crystal & symmetry & case & theory & result & experiment \\
\hline
B1 CsBr & - & - & PET-OMAD-S (machine-learned potential) & modulus of rigidity (Hill average) 5.51 GPa; isotropic Young's modulus in the Voigt–Reuss–Hill (VRH) scheme 14.36 GPa; single-crystal elastic constant C11 28.60 GPa; single-crystal elastic constant C12 3.80 GPa; single-crystal elastic constant C44 2.98 GPa; maximum phonon frequency at Γ (simulation cell) 73.07 1/cm & CsBr (CsCl type, Pm-3m): shear modulus = 8.9 GPa (single crystal, 286 K, Hill average of single-crystal constants, ultrasonic pulse); CsBr (Pm-3m): Young's modulus = 22.2 GPa (polycrystal, 300 K, Hill average computed from single-crystal elastic constants) \\
O3-LCO & - & at 15 GPa & PET-OMAD-S (machine-learned potential) & modulus of rigidity (Hill average) 120.9 GPa; isotropic Young's modulus in the Voigt–Reuss–Hill (VRH) scheme 304.4 GPa; single-crystal elastic constant C11 467.7 GPa; single-crystal elastic constant C12 156.8 GPa; single-crystal elastic constant C13 113.2 GPa; single-crystal elastic constant C33 273.0 GPa & LiCoO2 (R-3m) at ambient pressure: shear modulus = 80 GPa (pulse-echo ultrasound), Young's modulus = 191 GPa (nanoindentation) \\
Ga$_{4}$P$_{3}$As & R3m, no. 160 & - & GGA-PBEsol & modulus of rigidity (Hill average) 50.75 GPa; isotropic Young's modulus in the Voigt–Reuss–Hill (VRH) scheme 125.9 GPa; single-crystal elastic constant C11 157.4 GPa; single-crystal elastic constant C12 47.47 GPa; single-crystal elastic constant C13 37.78 GPa & - \\
zinc-blende ZnS & F-43m, no. 216 & at a pressure of 7.5 GPa & PET-OMAD-S (machine-learned potential) & modulus of rigidity (Hill average) 31.42 GPa; isotropic Young's modulus in the Voigt–Reuss–Hill (VRH) scheme 86.02 GPa; single-crystal elastic constant C11 132.8 GPa; single-crystal elastic constant C12 97.49 GPa; single-crystal elastic constant C44 46.25 GPa; ν$_{VRH}$ 0.369 & ZnS (F-43m) at ambient pressure: C12 = 65.3 GPa (single crystal, 300 K); ZnS (sphalerite, F-43m) at ambient pressure: shear modulus = 31.5 GPa (298 K, isotropic average), Poisson's ratio = 0.29 (CVD material); ZnS (zinc blende, F-43m) at ambient pressure: Young's modulus = 74.5 GPa; ZnS (zincblende, F-43m) at ambient pressure: C11 = 104.6 GPa (300 K), C44 = 44.8 GPa \\